Calculated properties

1. ScCs<sub>3</sub>I<sub>6</sub> (Fm-3m, cubic): r²SCAN+rVV10 volume 52 Å³/atom
2. Zn<sub>5</sub>Sr (P6/mmm, hexagonal): DFT-r2SCAN volume 18 Å³/atom; vs measured: Zn5Sr (Pnma): volume = 19.59 Å³/atom (diffraction)
3. Lu(H2PO2)3 (R-3): DFT-PBEsol volume 12 Å³/atom
4. Ruddlesden-Popper strontium orthotitanate (I4/mmm, tetragonal): DFT-HSE06 volume 14 Å³/atom; vs measured: volume = 13.58 Å³/atom (diffraction)